DFT results

Compound & Space group & System & Theory & Remark & Result & measured \\
\hline
SrCu2F6 & P-31m & on the lattice of SrNi2F6 & r²SCAN+rVV10 & - & largest atomic spin magnetic moment 0.785 μ_B & - \\
La1 O4 Y1 & No. 1 & (010)-plane biaxial strain: +1.5% & r²SCAN+rVV10 & - & atomic volume 14.2 Å3/atom & - \\
SrIn2Ag3 & P6/mmm & - & r2SCAN meta-GGA & - & density of states N(E) averaged over approximately E$_{F}$ ± 0.2 eV 0.429 states/eV per atom; direction-averaged ω$_{p}$ 5.101 eV; in-plane Drude plasma frequency 4.417 eV; unscreened plasma frequency along c 6.249 eV; direction-averaged resistivity scaling figure of merit (ρ$_{0λ}$) 14.76 10⁻¹⁶ Ω m²; resistivity–mean free path product in the basal plane 16.73 10⁻¹⁶ Ω m² & - \\
FeB-type hafnium monosilicide & - & - & DFT (PBEsol) & - & atomic volume 16.7 Å3/atom & volume = 16.97 Å³/atom (diffraction) \\
CsCl-type LuZn & - & - & DFT-LDA & - & density of states N(E) averaged over approximately E$_{F}$ ± 0.4 eV 0.785 states/eV per atom & - \\
Ba2Y2LiAg3 & I4mm & -1.5% uniaxial strain along [001] & MACE-MPA-0 (machine-learned potential) & without LO-TO splitting & highest-frequency Γ mode without LO–TO splitting 279 cm^-1 & - \\
Lu2BiSbO6 & R3 & -0.5% biaxial strain in the (0001) plane & r2SCAN meta-GGA & - & min. optical phonon freq. at Γ (imag. as negative) 46.82 cm^-1; orientationally averaged electronic relative permittivity ε$_{r}$,∞ 4.087; polarization-averaged long-wavelength refractive index 2.022; birefringence Δn (n$_{e}$ − n$_{o}$) -0.049 & - \\
Mo1 Ni2 Ti1 Zn2 & No. 164 & - & HSEsol+SOC & - & computed E$_{g}$ 0.00 eV & - \\
Cl4 Tl2 Yb1 & No. 139 & at the lattice parameters of Cs$_{2}$YbCl$_{4}$ & HSE06 hybrid DFT & - & computed min. direct gap 1.762 eV & - \\
Zr2AuCu & P4/mmm & - & DFT-LDA & - & formation energy per atom -0.35 eV per atom & - \\
MgPo (magnesium polonide) & No. 216 & - & OFR2 & - & atomic volume 35.8 Å3/atom & - \\
Ga1 Mg1 Se2 Te2 Tl1 & No. 5 & - & HSE06 hybrid DFT & - & a-axis lattice constant 8.401 Å; unit cell dimension b 12.00 Å; length of lattice vector c 5.945 Å; ρ 5.433 g/cm³; nearest-neighbor distance averaged over all atoms 2.558 Å; β angle of the conventional unit cell 133.5 deg & - \\
Lu2 N1 & No. 166 & at the lattice parameters of Sc$_{2}$N & HSE06 hybrid DFT & - & density of states N(E) averaged over approximately E$_{F}$ ± 0.2 eV 0.440 states/eV per atom; Fermi velocity averaged over the Fermi surface 4.931 10⁵ m/s & - \\
Hf4Zr2TiCrN4 & Imm2 & - & HSE06 hybrid DFT & - & computed E$_{g}$ 0.00 eV & - \\
ScMoCr4 & F-43m & - & HSE06 hybrid DFT & - & computed E$_{g}$ 0.00 eV & - \\
Ca2 Co4 Ge1 Sb1 Si2 & No. 38 & - & r2SCAN meta-GGA & - & ρ 5.817 g/cm³; nearest-neighbor distance averaged over all atoms 2.436 Å; a-axis lattice constant 5.581 Å; unit cell dimension b 5.573 Å; length of lattice vector c 10.40 Å; mean nearest-neighbour (NN) distance of germanium for a coordination number of 4 2.343 Å & - \\
scheelite-type yttrium orthovanadate & - & (100)-plane biaxial strain: -3% & r2SCAN meta-GGA & - & min. optical phonon freq. at Γ (imag. as negative) 152.9 cm^-1; orientationally averaged electronic relative permittivity ε$_{r}$,∞ 4.713; polarization-averaged long-wavelength refractive index 2.171 & unstrained YVO4 (tetragonal, I41/amd): refractive index = 2.1 (single crystal, average index) \\
Mg1 Nb1 Ti2 & No. 123 & - & SOGGA11 & - & atomic volume 19.5 Å3/atom & - \\
Ba1 Bi1 O6 Sb1 Sr1 & No. 8 & - & r²SCAN+D4 & doubtful: the cell and its end members may not have kept one structure & alloy formation enthalpy from the C2/m parent compounds Ba$_{2}$BiSbO$_{6}$ and Sr$_{2}$BiSbO$_{6}$ 8.414 meV atom⁻¹ & - \\
beta-SrBr2 & Fm-3m & - & GLLB-SC & - & computed min. direct gap 7.804 eV & - \\
C2 Ca1 N2 S2 & No. 15 & - & r2SCAN meta-GGA & - & atomic volume 17.3 Å3/atom & volume = 17.37 Å³/atom (diffraction) \\
Sn6 Zr1 & No. 225 & - & MACE-MPA-0 (machine-learned potential) & - & bulk modulus K 63 GPa & - \\
Mo9 Ti2 V1 & No. 71 & - & HSE06 hybrid DFT & - & computed E$_{g}$ 0.00 eV & - \\
Ga3 In2 N5 & No. 119 & - & DFT (PBEsol) & - & conduction-band effective mass 0.07 m_e & - \\